First-principles data

Calculations on the (11-20) surface of Li2SnN2 (P-3m1) (4.9 Å film) with DFT-HSE06 yield a calculated band gap of 1.5 eV.
With DFT-PBEsol, we obtain for a 2D sheet of tin(II) telluride (No. 166) (2-layer stack) a calculated band gap of 0.2 eV. Measurements on SnTe (ferroelectric distorted rock salt, 1 unit cell thick, Fm-3m) find a band gap of 1.5 eV (few layers, film, 0.63 nm, (001) face, 4.7 K, scanning tunneling spectroscopy).